First-principles data

Q: What does r²SCAN+D3(BJ)-ATM give for CsSrH2F [P4/mmm]?
A: The ΔHf is -1.57 eV/atom.

Q: What does rVV10 give for In4Se3S [R3m] (+1% uniaxial strain along [11-20]) (remark: without LO-TO splitting)?
A: The maximum zone-center phonon frequency (no LO-TO splitting) is 244 cm-1.

Task: estimate the PET-OMAD-S (machine-learned potential) result for Mg2Pd3Sb [#164].
Answer: incompressibility 111 GPa

Task: estimate the r²SCAN result for BaMgTe2 [Cmcm].
Answer: average electron effective mass 0.41 mₑ

Task: estimate the WC result for CdSiN2 [R-3m].
Answer: near-Fermi-level density of states (DOS, window half-width ≈ 0.2 eV) 0.207 states/eV per atom and mean magnitude of the group velocity on the Fermi surface 2.421 10⁵ m/s

Task: estimate the PET-OMat-S+D3(BJ) (machine-learned potential) result for NbRuP [#216] (remark: without LO-TO splitting).
Answer: maximum zone-center phonon frequency (no LO-TO splitting) 283 cm-1

Q: What does MS-PBEl give for CsCuO [#63]?
A: The cell volume per atom is 27.8 A^3/atom.
Measurements on CsCuO (Cmcm) find a volume of 25.60 Å³/atom (diffraction).

Task: estimate the vdW-DF-cx result for Ba2CoAl [R3m].
Answer: ΔHf 0.03 eV/atom

Q: What does GGA-PBEsol give for silver aluminum telluride (AgAlTe2) [#122] ((110) biaxial strain, ε = +1.6%) (remark: doubtful)?
A: The mean high-frequency relative permittivity is 9.198 and the long-wavelength index of refraction (isotropic average) is 3.033.

Q: What does r²SCAN give for Mg2Nb2O7 [#12]?
A: The average Mg-site bond length (6 nearest neighbors) is 2.151 Å.

Q: What does LDA give for Be3N2 [P63/mmc] (+2.4% biaxial strain in the (0001) plane)?
A: The cell volume per atom is 6.8 A^3/atom.
When unstrained Be3N2 (Ia-3) is measured, the volume is 6.75 Å³/atom (diffraction).

Q: What does r²SCAN give for HgCd3S3Se [#160]?
A: The density ρ is 5.610 g/cm³, the mean distance to the closest neighbouring atom is 2.559 Å, the cell length a is 4.212 Å, the cell length c is 41.22 Å and the average Cd-site bond length (4 nearest neighbors) is 2.573 Å.

Q: What does r²SCAN give for Ag2CdGeSe2Te2 [Fmm2]?
A: The lowest zone-centre optic mode frequency (negative when imaginary) is 22.24 cm-1.

Task: estimate the GGA-PBEsol result for Sr3YAl8 [P3m1].
Answer: ΔHf -0.30 eV/atom

Q: What does MACE-MPA-0 (machine-learned potential) give for CaMgPtGaO6 [#146]?
A: The elastic tensor component C44 is 49.65 GPa, the maximum zone-centre phonon frequency ω_max of the modelled cell is 612.8 cm-1, the mixing enthalpy with respect to R3 Mg2PtGaO6 and R3 Ca2PtGaO6 is 34.19 meV per atom, the Poisson's ratio (Hill) is 0.346, the longitudinal sound velocity vl (polycrystalline) is 5.767 km/s and the speed of sound (shear waves, polycrystal) is 2.799 km/s.

Q: What does HSE give for TaZn3 [P-6m2]?
A: The near-Fermi-level density of states (DOS, window half-width ≈ 0.2 eV) is 0.395 states/eV per atom and the mean magnitude of the group velocity on the Fermi surface is 6.280 10⁵ m/s.

Task: estimate the r²SCAN result for Ba2N2H [#15].
Answer: cell length a 14.18 Å, lattice constant b 4.249 Å, cell length c 7.100 Å, density ρ 4.846 g/cm³, mean distance to the closest neighbouring atom 2.118 Å and lattice angle β of the conventional cell 103.3 °

Q: What does WC give for aluminum monoxide (AlO) [#44]?
A: The theoretical band-gap energy is 2.24 eV.

Task: estimate the GGA-PBEsol result for LaHfAu2Ga2 [#187].
Answer: near-Fermi-level density of states (DOS, window half-width ≈ 0.2 eV) 0.692 states/eV per atom, Hill-averaged shear modulus GH 51.80 GPa, VRH-averaged elastic modulus E 133.9 GPa, elastic tensor component C11 214.6 GPa, elastic tensor component C12 90.14 GPa and elastic tensor component C13 72.86 GPa

Task: estimate the GGA-PBEsol result for ZnGa2SeS3 [Cm].
Answer: lowest zone-centre optic mode frequency (negative when imaginary) 92.20 cm-1, mean high-frequency relative permittivity 6.758 and long-wavelength index of refraction (isotropic average) 2.600

Q: What does WC give for CaCuO2 [P4/mmm] (+1.6% biaxial strain in the (110) plane)?
A: The near-Fermi-level density of states (DOS, window half-width ≈ 0.2 eV) is 0.178 states/eV per atom, the mean magnitude of the group velocity on the Fermi surface is 6.656 10⁵ m/s, the strain energy is 4.779 meV per atom and the average of the two in-plane principal stresses (tension taken as positive) is 4.071 GPa.

Q: What does PET-OMAD-S+D3(BJ) (machine-learned potential) give for SnSiO4 [#65]?
A: The cell volume per atom is 9.8 A^3/atom.

Q: What does GGA-PBEsol give for CsClF6 [R-3m] (remark: doubtful: two programs disagree under PBEsol)?
A: The cell volume per atom is 18.3 A^3/atom.

Task: estimate the HSE result for L12 Ni3Co [#221] ((001) biaxial strain, ε = +0.8%) (remark: doubtful: the cells may be in different spin or electronic states, so their differences needn't come from the stated change).
Answer: cell volume per atom 11.0 A^3/atom

Task: estimate the HSE06+D3(BJ) result for Sb2Se2Te [R3m].
Answer: cell volume per atom 26.9 A^3/atom
As measured, it has a volume of 28.79 Å³/atom (diffraction).

Task: estimate the GLLB-SC result for CdHgZn2Te4 [#8].
Answer: direction-averaged hole mass mh (harmonic mean) 0.139 mₑ

Q: What does GGA-PBEsol give for CsGaH4 [#216]?
A: The lowest zone-centre optic mode frequency (negative when imaginary) is 75.96 cm-1, the mean high-frequency relative permittivity is 2.803, the long-wavelength index of refraction (isotropic average) is 1.674 and the birefringence n∥ − n⊥ relative to the optic axis is 0.000.

Task: estimate the HSE result for BaAg2S2 [#141].
Answer: ΔHf -1.05 eV/atom

Task: estimate the r²SCAN result for AgPbTeF [P4/nmm] (at 6 GPa) (remark: without LO-TO splitting).
Answer: maximum zone-center phonon frequency (no LO-TO splitting) 258 cm-1

Task: estimate the PET-OMat-S (machine-learned potential) result for AgCu [#194].
Answer: lowest zone-centre optic mode frequency (negative when imaginary) 85.17 cm-1

Q: What does MACE-MPA-0 (machine-learned potential) give for MgInZr8Cu2 [#139] (remark: without LO-TO splitting)?
A: The maximum zone-center phonon frequency (no LO-TO splitting) is 246 cm-1.

Q: What does SevenNet-l3i5 (machine-learned potential) give for NaAgF6 [#148] (-1% uniaxial strain parallel to [1-100])?
A: The strain energy is 0.014 meV per atom and the tension-positive uniaxial stress is -0.032 GPa.